SiGe [Pmma], applied [010]–[100] shear of +3.6%; Tersoff (force field) (remark: without LO-TO splitting); top optical phonon 511 cm⁻¹ [measured: Si0.5Ge0.5 (diamond-type random alloy, Fd-3m): highest zone-centre phonon = 490 cm⁻¹ (film, 300 K, Raman scattering)]
chalcopyrite InGaP2 [I-42d], -3% biaxial strain in the (001) plane; PBEsol+D3; computed smallest direct gap 1.230 eV [measured: unstrained InGaP2 (alloy, F-43m): band gap = 1.9 eV (295 K)]